trigonal Fe3PtNi2 (P3m1, #156) by EAM (force field) => G_VRH 44.76 GPa, Hill-averaged Young's modulus 122.1 GPa, C11 250.4 GPa, C12 118.5 GPa, C13 85.45 GPa, C33 272.5 GPa
rhombohedral Cd3HgSTe3 (R3m, #160) by DFT (LDA) => E_form -0.35 eV/atom
cubic V4Co4SiGe3 (P-43m, #215) by SevenNet-0 (machine-learned potential) => V/N 13.9 Å^3/atom
Rb2AgF5 (P4/mmm) by PBEsol+D3(BJ) => DOS within ~0.2 eV of E_F 0.659 states/eV per atom
orthorhombic Ta3Nb5Au2 (Amm2, #38) by DFT (r2SCAN) => E_form -0.07 eV/atom
CsRbSbF5 (Amm2), +1.6% biaxial strain in the (100) plane by DFT (r2SCAN) => d_max from Rb to its first coordination shell 3.443 Å, lattice strain Δd/d_0 of the (100) planes -1.341 %
tetragonal VFe2Ni (P4/mmm, #123), under 2.5 GPa by DFT (PBEsol) (remark: doubtful; without LO-TO splitting) => ω_max(Γ) 306 1/cm
Ca3SiO (Imma), -1% biaxial strain in the (001) plane by DFT (r2SCAN) => energy relative to the unstrained structure 1.973 meV atom⁻¹, ⟨σ_∥⟩ (tension positive) -1.545 GPa
rhombohedral Ba3Lu4O9 (R32, #155) by DFT (r2SCAN) (remark: without LO-TO splitting) => ω_max(Γ) 690 1/cm
tetragonal Zn4SSe2Te (I-42m, #121), under uniaxial strain of -3% in the [001] direction by BEEF-vdW => energy relative to the unstrained structure 3.300 meV atom⁻¹, stress along the uniaxial loading direction (positive for tension) -1.222 GPa
monoclinic Hg3Se2Te (Cm, #8) by hybrid DFT (HSE06) => V/N 31.4 Å^3/atom
tetragonal Zn2SSe (P-4m2, #115), biaxially strained by +2.4% in the (001) plane by DD-RSH-CAM => theoretical smallest direct gap 3.322 eV
fluorite-type platinum dialuminide, under uniaxial strain of -1.2% in the [001] direction by PET-OMAD-S (machine-learned potential) => energy relative to the unstrained structure 0.800 meV atom⁻¹, stress along the uniaxial loading direction (positive for tension) -1.239 GPa
orthorhombic MgCdSSe (Pmm2, #25) by DFT (PBEsol) => incompressibility 54 GPa
Föppl-structure lithium peroxide, uniaxial ε_[11-20] = -1.5%, ε_⊥ = 0 by hybrid DFT (HSE06) => theoretical bandgap 4.20 eV; vs measured: unstrained LiO (P63/mmc): optical gap = 3.0 eV (powder, 295 K, UV/Vis diffuse reflectance)
Cs2SrCaCl6 (Fm-3m) by DFT (LDA) (remark: doubtful: it includes the strain energy of another functional's geometry) => E_form -2.47 eV/atom
rhombohedral AgNa2LaI6 (R3, #146) by r²SCAN+D3(BJ) (remark: doubtful) => m_h* (harmonic average over directions) 1.614 m0
MgTi3N (Pm-3m) by SevenNet-0 (machine-learned potential) => V/N 14.8 Å^3/atom
tetragonal SrSiN2 (I-42d, #122) by RPA@r²SCAN => E_form -1.26 eV/atom
orthorhombic IBr (iodine monobromide) (Cmcm, #63), cell parameters taken from ICl by HSE06+D3 => minimum optical phonon frequency ω_min at the Γ point (imaginary modes negative) 31.39 1/cm
monoclinic CsK2Na2H5 (C2/m, #12) by DFT (PBEsol) => polycrystalline P-wave velocity 3.273 km/s, transverse wave speed c_T in a polycrystalline solid 1.928 km/s, θ_D from elastic constants 230.1 K
tetragonal Cs2AlF5 (cesium pentafluoroaluminate) (P4/mmm, #123) by PET-MAD-S 1.6+D3(BJ) (machine-learned potential) => V/N 20.4 Å^3/atom; vs measured: Cs2AlF5 (Pmn21): volume = 19.29 Å³/atom (295 K, diffraction)
tetragonal SrMnRhP2 (I-4m2, #119) by DFT (r2SCAN) => incompressibility 92 GPa
tetragonal FePd (iron palladium) (I41/amd, #141), biaxially strained by -0.5% in the (001) plane by hybrid DFT (HSE06) (remark: without LO-TO splitting) => ω_max(Γ) 254 1/cm
monoclinic ScMo5 (C2/m, #12), under 6 GPa by r²SCAN+D3(BJ) => DOS within ~0.2 eV of E_F 0.624 states/eV per atom
monoclinic CsAlS2 (C2/c, #15) by MACE-MPA-0 (machine-learned potential) => minimum optical phonon frequency ω_min at the Γ point (imaginary modes negative) 25.55 1/cm
orthorhombic YCuAg3Zn2 (Fmm2, #42) by DFT (PBEsol) => polycrystalline P-wave velocity 4.076 km/s, transverse wave speed c_T in a polycrystalline solid 1.817 km/s, θ_D from elastic constants 238.7 K
tetragonal LaPtSi3 (I4mm, #107), cell parameters taken from LaPtGe3 by rev-vdW-DF2 => DOS within ~0.2 eV of E_F 0.299 states/eV per atom
Co2Ag3 (R-3m) by DFT (PBEsol) => minimum optical phonon frequency ω_min at the Γ point (imaginary modes negative) 51.84 1/cm
RbVN2 (Fd-3m) by PET-OMAD-S (machine-learned potential) => E_form -0.89 eV/atom
hexagonal K4Na2AsP (P-6m2, #187) by DFT (r2SCAN) => E_form -0.46 eV/atom
TiRh2 (Cmmm) by DFT (r2SCAN) => V/N 14.2 Å^3/atom